{"formula": "clausthalite (lead(II) selenide)", "case": "Lu incorporated on the Pb sublattice (LuPb), doped with 25% lutetium", "xc": "HLE17", "theoretical widest DOS gap near the Fermi level EF [eV]": 1.219, "theoretical gap between the highest occupied and lowest unoccupied levels [eV]": 0.000, "measured": "undoped PbSe (halite, Fm-3m): band gap 0.27 eV"}
{"formula": "NaSrVF6", "sg": "P312", "case": "neutral missing F atom (Va_{F}), 27-atom host supercell", "xc": "PBE0", "remark": "doubtful", "theoretical widest DOS gap near the Fermi level EF [eV]": 3.270}
{"formula": "Ca2ScAgTe4", "sg": "P2/m", "xc": "DFT-HSE06", "theoretical widest DOS gap near the Fermi level EF [eV]": 0.885, "theoretical gap between the highest occupied and lowest unoccupied levels [eV]": 0.885}
{"formula": "SrAgVO4", "sg": "P21/m", "case": "Pb substituting for Ag, 1 in 4", "xc": "DFT-HSE06", "remark": "doubtful: a missing or small moment may come from starting with too little spin, or none", "theoretical widest DOS gap near the Fermi level EF [eV]": 3.339, "theoretical gap between the highest occupied and lowest unoccupied levels [eV]": 0.000}
{"formula": "LiAgCl2", "sg": "I-42d", "xc": "MS1", "theoretical widest DOS gap near the Fermi level EF [eV]": 3.017, "theoretical gap between the highest occupied and lowest unoccupied levels [eV]": 3.017}
{"formula": "CsLaSTe", "sg": "R3m", "case": "neutral missing Cs atom (VCs), 28-atom host supercell", "xc": "DSH", "theoretical widest DOS gap near the Fermi level EF [eV]": 2.285, "largest local spin magnetic moment μ_spin [μ_B]": 0.125}
{"formula": "SrAl4O7", "sg": "C2/c", "case": "As substituting for Al (site 1 of 2), 1 in 16", "xc": "PBEsol+D3", "theoretical widest DOS gap near the Fermi level EF [eV]": 3.443, "theoretical gap between the highest occupied and lowest unoccupied levels [eV]": 3.443, "measured": "SrAl4O7 (C2/c): optical gap 5.11 eV (powder, doped with 15% Dy3+, combustion synthesis, UV absorption)"}
{"formula": "ScAl3N4", "sg": "P3m1", "case": "Si substituting for Al (site 4 of 6), 1 in 18", "xc": "HSE12s", "remark": "doubtful: the moment doesn't fit the electron count, so bands are partly filled on this k-mesh", "theoretical widest DOS gap near the Fermi level EF [eV]": 3.877, "theoretical gap between the highest occupied and lowest unoccupied levels [eV]": 0.000, "total magnetic moment per cell [μ_B]": 0.556, "largest local spin magnetic moment μ_spin [μ_B]": 0.112}
{"formula": "ZnIn2SSe3", "sg": "P1", "xc": "DD-r2SCANH", "theoretical widest DOS gap near the Fermi level EF [eV]": 2.446, "theoretical gap between the highest occupied and lowest unoccupied levels [eV]": 2.446}
{"formula": "hexagonal gadolinium(III) oxide", "case": "Na incorporated on the Gd sublattice (NaGd), doped with 16.7% sodium", "xc": "DFT-HSE06", "theoretical widest DOS gap near the Fermi level EF [eV]": 4.720, "theoretical gap between the highest occupied and lowest unoccupied levels [eV]": 0.000, "total magnetic moment per cell [μ_B]": 33, "largest local spin magnetic moment μ_spin [μ_B]": 6.849, "measured": "undoped Gd2O3 (Ia-3): band gap 5.3 eV (approximate)"}
{"formula": "scheelite-type zirconium germanate", "xc": "HISS", "theoretical widest DOS gap near the Fermi level EF [eV]": 6.909, "theoretical gap between the highest occupied and lowest unoccupied levels [eV]": 6.909}
{"formula": "cinnabar (mercuric sulfide)", "xc": "MN15-L", "theoretical widest DOS gap near the Fermi level EF [eV]": 1.977, "theoretical gap between the highest occupied and lowest unoccupied levels [eV]": 1.977, "measured": "band gap 2.0 eV"}
{"formula": "Ba2HgS3", "sg": "Pnma", "xc": "DD-r2SCANH", "theoretical widest DOS gap near the Fermi level EF [eV]": 2.830, "theoretical gap between the highest occupied and lowest unoccupied levels [eV]": 2.830}
{"formula": "NaYPO4F", "sg": "C2/m", "case": "Ca incorporated on the Y sublattice (CaY), 1 out of 4", "xc": "DD-RSH-CAM", "theoretical widest DOS gap near the Fermi level EF [eV]": 6.841, "theoretical gap between the highest occupied and lowest unoccupied levels [eV]": 2.491, "total magnetic moment per cell [μ_B]": 1, "largest local spin magnetic moment μ_spin [μ_B]": 0.425}
{"formula": "Hg3HfS2Cl6", "sg": "P21/c", "xc": "DD-RSH-CAM", "theoretical widest DOS gap near the Fermi level EF [eV]": 5.320, "theoretical gap between the highest occupied and lowest unoccupied levels [eV]": 5.320}
{"formula": "InGa2Al2P5", "sg": "I-4m2", "xc": "DFT-HSE06", "theoretical widest DOS gap near the Fermi level EF [eV]": 2.055, "theoretical gap between the highest occupied and lowest unoccupied levels [eV]": 2.055}
{"formula": "LaCuO2", "sg": "P63/mmc", "xc": "DFT-HSE06", "theoretical widest DOS gap near the Fermi level EF [eV]": 3.888, "theoretical gap between the highest occupied and lowest unoccupied levels [eV]": 3.888}
{"formula": "MgH4O2At2", "sg": "C2/m", "xc": "DFT-HSE06", "theoretical widest DOS gap near the Fermi level EF [eV]": 3.703, "theoretical gap between the highest occupied and lowest unoccupied levels [eV]": 3.703}
{"formula": "chalcopyrite cadmium silicon arsenide", "sg": "I-42d", "case": "Se incorporated on the Cd sublattice (SeCd), 1 out of 10", "xc": "DFT-HSE06", "theoretical widest DOS gap near the Fermi level EF [eV]": 1.438, "theoretical gap between the highest occupied and lowest unoccupied levels [eV]": 1.438, "measured": "CdSiAs2 (chalcopyrite, I-42d): band gap 1.52 eV (300 K, direct, undoped)"}
{"formula": "CaGa2As2O7", "sg": "R32", "case": "N incorporated on the O sublattice (NO) (2-fold site), 1 out of 21", "xc": "r2SCAN+rVV10", "remark": "doubtful", "theoretical widest DOS gap near the Fermi level EF [eV]": 2.139}
{"formula": "WMoSe4", "sg": "R3m", "case": "I substituting for Se (site 4 of 4), 1 in 16", "xc": "HLE17", "theoretical widest DOS gap near the Fermi level EF [eV]": 0.739, "theoretical gap between the highest occupied and lowest unoccupied levels [eV]": 0.000, "measured": "Mo0.5W0.5Se2 (monolayer, P63/mmc): optical gap 1.57 eV (monolayer, 300 K, photoluminescence)"}
{"formula": "SnGe2SiSe8", "sg": "P2", "case": "Al incorporated on the Ge sublattice (AlGe) (site 2 of 2), 1 out of 8", "xc": "DD-r2SCANH", "remark": "doubtful: the k-mesh, or the interpolation on it, may be too coarse", "theoretical widest DOS gap near the Fermi level EF [eV]": 2.300}
{"formula": "wurtz-stannite Cu2HgSiS4", "xc": "evGW0@PBEsol", "theoretical widest DOS gap near the Fermi level EF [eV]": 1.111, "theoretical gap between the highest occupied and lowest unoccupied levels [eV]": 1.111}
{"formula": "Ga6Te3SeS2", "sg": "Cm", "case": "Sn incorporated on the Ga sublattice (SnGa) (site 4 of 6), 1 out of 18", "xc": "r2SCAN+SOC", "theoretical widest DOS gap near the Fermi level EF [eV]": 1.075, "theoretical gap between the highest occupied and lowest unoccupied levels [eV]": 0.000}
{"formula": "Hf3TiS4Se4", "case": "sheet", "xc": "DFT-HSE06", "theoretical widest DOS gap near the Fermi level EF [eV]": 1.129, "theoretical gap between the highest occupied and lowest unoccupied levels [eV]": 1.129}
{"formula": "wurtzite magnesium selenide", "sg": "P63mc", "case": "Ge incorporated on the Se sublattice (GeSe), 1 out of 24", "xc": "MGGAC", "theoretical widest DOS gap near the Fermi level EF [eV]": 1.635, "theoretical gap between the highest occupied and lowest unoccupied levels [eV]": 0.000, "measured": "undoped MgSe (zinc blende, F-43m): band gap 4.05 eV (300 K)"}
{"formula": "VFe2Ga", "sg": "Fm-3m", "case": "Zn substituting for Ga, 1 in 8", "xc": "DFT-HSE06", "theoretical widest DOS gap near the Fermi level EF [eV]": 0.919, "theoretical gap between the highest occupied and lowest unoccupied levels [eV]": 0.000}
{"formula": "Sc3GaN4", "sg": "Pmmm", "xc": "PBEsol0", "theoretical widest DOS gap near the Fermi level EF [eV]": 2.070, "theoretical gap between the highest occupied and lowest unoccupied levels [eV]": 2.070}
{"formula": "InGaAlN3", "sg": "Cc", "xc": "DFT-r2SCAN", "theoretical widest DOS gap near the Fermi level EF [eV]": 2.121, "theoretical gap between the highest occupied and lowest unoccupied levels [eV]": 2.121}
{"formula": "Ag2CdZn3Ga2S8", "sg": "P1", "case": "Te incorporated on the S sublattice (TeS) (site 2 of 8), 1 out of 16", "xc": "DFT-r2SCAN", "theoretical widest DOS gap near the Fermi level EF [eV]": 1.817, "theoretical gap between the highest occupied and lowest unoccupied levels [eV]": 1.817}
{"formula": "wolframite-type indium vanadate", "sg": "P2/c", "case": "Ga incorporated on the vanadium sublattice (Ga_{V}), 1 out of 4", "xc": "DFT-HSE06", "theoretical widest DOS gap near the Fermi level EF [eV]": 1.734, "theoretical gap between the highest occupied and lowest unoccupied levels [eV]": 1.734, "total magnetic moment per cell [μ_B]": 2, "largest local spin magnetic moment μ_spin [μ_B]": 0.842}
{"formula": "La2Hf3O9", "sg": "I23", "xc": "GW (G0W0 from r2SCAN)", "theoretical widest DOS gap near the Fermi level EF [eV]": 4.285, "theoretical gap between the highest occupied and lowest unoccupied levels [eV]": 4.285}